Within r2SCAN+rVV10, Cd6S2Se3Te (Cm) is found to have a calculated smallest direct gap of 0.753 eV.

Within DFT-PBEsol, FeGaO4 (I41md) ((001) plane strained biaxially by +1.6%) is found to have a magnetization M of 0.00 μB/atom.

Within DFT-PBEsol, Ga (Pa-3) (remark: doubtful) is found to have a density of states within about 0.2 eV of the Fermi energy of 0.370 states/eV per atom.

Within DFT-r2SCAN, Zr4Pt4SnGeSi2 (Pm) is found to have a harmonic mean of the directional hole effective masses of 0.465 m_0.

Within DFT-PBEsol, Fe2Ni9Pb (P4/mmm) is found to have a cell volume per atom of 11.5 Å³/atom.

KNaMnCl6 (C2) (FM configuration) was studied in DFT-PBEsol, where its cell length a equals 6.699 Å, its unit-cell parameter b equals 11.60 Å, its cell length c equals 6.453 Å, its calculated density equals 2.183 g/cm³ and its average distance from each atom to its closest neighbor equals 2.412 Å.

Within PET-OMat-S (machine-learned potential), ordered Ga0.75Al0.25Sb0.25As0.75 (P3m1) is found to have a shear modulus (VRH average) of 32.83 GPa, a modulus of elasticity (Hill average) of 82.01 GPa, a stiffness matrix element C11 of 100.2 GPa, a stiffness matrix element C12 of 34.76 GPa, a stiffness matrix element C13 of 25.45 GPa and a stiffness matrix element C33 of 118.8 GPa.

Within DFT-r2SCAN, YScTl2Se4 (P2/m) is found to have a cell volume per atom of 27.7 Å³/atom.

Within r2SCANh, Sn2Ge3Se2Te3 (Imm2) (-1.5% uniaxial strain along [001]) is found to have a calculated smallest direct gap of 0.449 eV.

Within DFT-r2SCAN, AgHF2 (P63/mmc) (+2.4% (0001) biaxial strain, out-of-plane dimension fixed) is found to have an E(ε) − E(0) of 4.133 meV per atom and an average in-plane normal stress (+ tensile, − compressive) of 1.871 GPa.

Within HSE06+D3, B2S2O9 (C2) (+1.5% (001) biaxial strain, out-of-plane dimension fixed) is found to have an electron effective mass of 0.60 m_0.

ReZrSe4 (Cmmm) was studied in DFT-PBEsol, where its cell volume per atom equals 23.2 Å³/atom.

Within BEEF-vdW, anticotunnite Mg2Si is found to have a density of states within about 0.4 eV of the Fermi energy of 0.213 states/eV per atom.

GaAlBAs3 (Cm) was studied in AK13, where its average electronic part of the relative permittivity equals 9.485 and its orientationally averaged refractive index in the long-wavelength limit equals 3.080.

Within DFT-HSE06, ordered In0.2Sc0.8N (I4/m) is found to have a calculated energy band gap of 1.98 eV.

Within rVV10, fcc Rn is found to have a cell volume per atom of 59.0 Å³/atom.

Within DFT-PBEsol, MnAlB (C2/m) is found to have a ΔEf of -0.35 eV per atom.

BaLaFeO4 (I4mm) was studied in MS-PBEl, where its density of states within about 0.2 eV of the Fermi energy equals 0.177 states/eV per atom, its spin polarisation near the Fermi level equals -61.72 % and its maximum local spin moment equals 3.813 μB.

Within DFT-PBEsol, TaMoNiAl9 (R3) is found to have a calculated energy band gap of 0.00 eV.

Within DFT-r2SCAN, LaSeCl (Pnma) is found to have a cell volume per atom of 25.4 Å³/atom.

MgZn3SeTe3 (R3m) was studied in DFT-PBEsol, where its cell volume per atom equals 27.6 Å³/atom.

Within DFT-PBEsol, MgZn2O3 (I-4m2) (+2% (110) biaxial strain, out-of-plane dimension fixed) is found to have an average distance from each atom to its closest neighbor of 1.998 Å, a shortest Mg nearest-neighbour distance of 1.995 Å and a distance from Mg to its farthest first-shell neighbor of 1.995 Å.

ordered Sr0.5Ca0.5PbTe2 (Imma) (Imma ordering, 46% unlike pairs) was studied in DFT-PBEsol, where its energy relative to the P2/m ordering equals 0.111 meV per atom.

A sheet of B2NSb (+2.25% biaxial strain in its plane) was studied in DFT (LDA), where its electron affinity equals 4.62 eV.

Within PET-OMAD-S (machine-learned potential), AuAg2Sb4 (C2/m) (remark: without LO-TO splitting) is found to have a highest-frequency Γ mode without LO–TO splitting of 137 cm^-1.

Within MS2, Sr4GaSi3 (Pmm2) is found to have a density of states within about 0.2 eV of the Fermi energy of 0.290 states/eV per atom.

TiMn4Mo5 (P4/mmm) was studied in PET-OMat-S (machine-learned potential), where its ΔEf equals 0.05 eV per atom.

AuCuBi2O2Se2 (P-4m2) was studied in DFT-HSE06, where its ΔEf equals -0.61 eV per atom.

MgGeAs2 (I-42d) was studied in optB86b-vdW, where its calculated smallest direct gap equals 0.696 eV.

Within DFT-r2SCAN, Ba2CdN2 (I4/mmm) (-0.5% [110] uniaxial strain) is found to have a cell volume per atom of 24.0 Å³/atom.

CuSiPS (R3m) was studied in MACE-MPA-0+D3(BJ) (machine-learned potential) (remark: without LO-TO splitting), where its highest-frequency Γ mode without LO–TO splitting equals 469 cm^-1.

Within DFT-PBEsol, NiAs-type PtSn (P63/mmc) ((11-20) plane strained biaxially by +2.25%) is found to have a cell volume per atom of 20.3 Å³/atom. In the lab, unstrained PtSn (P63/mmc) shows a volume of 19.81 Å³/atom (diffraction).